Computed values

CsScSe2 (P63/mmc) / the study of doping limits (r²SCAN, against HSE06's band edges) / p-type dopability limit above the valence band edge -0.27 eV / n-type Fermi-level limit below EC -0.03 eV / larger of the doping-limit offsets EC − E_lim(n) and E_lim(p) − EV -0.03 eV
CoIr3Ga4 (Im-3m) / r2SCAN / bulk modulus B 223 GPa
scheelite-type YVO4 / PBEsol / heat of formation -3.07 eV per atom
NaY7C4 (P-6m2) / r2SCAN (remark: the magnetic order is undecided) / magnetic moment 0.02 μ_B/atom
HfZr2Si (P4_2/n) / r2SCAN / calculated band gap 0.00 eV
YNb3O6 (P6_322) / r2SCAN / volume per atom 12.8 Å3/atom
Ta2WC3 (P6_3mc), (10-12) face / r2SCAN / surface energy per unit area 2.91 J/m2
PtOsP8F24 (R3m), (21-31) face / r²SCAN+rVV10 / surface energy per unit area 0.12 J/m2
SrO (P63/mmc) / r2SCAN / hole self-trapping energy 0.22 eV / single-particle level of the hole polaron measured from the VBM 1.01 eV
NaCaPd6 (P4/mmm), interstitial C / r2SCAN / interstitial carbon binding energy 0.26 eV / volume change on inserting one C atom 7.5 Å^3
B2O3 (I-43d) / r2SCAN / volume per atom 19.0 Å3/atom; vs measured: B2O3 (P3121): volume 9.05 Å³/atom (diffraction)
hexagonal La2O3 (P-3m1) / HSE06 / calculated Eg (direct) 5.41 eV; vs measured: La2O3 (C-form, Ia-3): optical gap 5.6 eV (film, onset of strong absorption, UV absorption edge)
Ta3Au2C2 (P-3m1), (0001) face / r2SCAN (remark: on (0001), next to Au) / activation barrier Ea for dissociative adsorption of H2O(g) calculated with the r2SCAN functional 1.25 eV / r2SCAN activation energy for dissociation of adsorbed H2O 1.56 eV / ETS for H2O dissociation in r2SCAN 1.25 eV / r2SCAN dissociative adsorption energy of H2O (adjacent fragments) 0.73 eV
MoGa3Al (R-3m) / r2SCAN / bulk modulus B 97 GPa
FeCo6Ge3 (P2_1/m), (10-1) face / r2SCAN / surface energy per unit area 1.50 J/m2
CaRe8Ru47 (P-6m2) / r2SCAN / volume per atom 13.8 Å3/atom
Ti2W3N5 (Amm2) / r2SCAN / calculated band gap 0.00 eV
Sc35GeN32 (P4/mmm) / r2SCAN / volume per atom 12.0 Å3/atom
NiBe3 (Fm-3m), (111) face, ISPIN = 1 / r2SCAN / surface energy per unit area 2.33 J/m2
SrZnO2 (P-4m2) / r2SCAN / rigidity modulus 40 GPa / E 106 GPa
Zr3B2CS2 (P3m1) / r2SCAN / rigidity modulus 34 GPa / E 86 GPa
Na3In2V3O12 (Ia-3d) / r2SCAN / heat of formation -2.37 eV per atom
Hg2CdZnSe4 (I-42m) / HSE06 / volume per atom 27.6 Å3/atom
Sr11Pb4W3N12 (R3) / r²SCAN+rVV10 / volume per atom 21.9 Å3/atom